Calculated properties

When ordered CdS0.75Te0.125Se0.125 (#6) is calculated with DFT (PBEsol), the V/N is 26 Å^3/atom. When ordered InTe0.5S0.5 (#46) is calculated with r2SCAN meta-GGA, the V/N is 30 Å^3/atom. When ordered Cd0.5Zn0.5Se (#31) is calculated with Stillinger-Weber (force field), the V/N is 25 Å^3/atom. We ran DFT (PBEsol) on Au3Ag3Ga (P63/m) and found that its V/N is 17 Å^3/atom. We ran rigid-ion Morse (force field) on ordered Ba0.75Ca0.25O (#221) and found that its V/N is 19 Å^3/atom. We ran EAM (force field) on CoPdNi5 (#160) and found that its V/N is 12 Å^3/atom. When TaNbMoP3 (#8) is calculated with PET-OMat-S (machine-learned potential), the V/N is 16 Å^3/atom. Measurements on ScN (Fm-3m) find a volume of 10.94 Å³/atom (diffraction). When zinc-blende ScN (#216) is calculated with r2SCAN meta-GGA, the V/N is 15 Å^3/atom.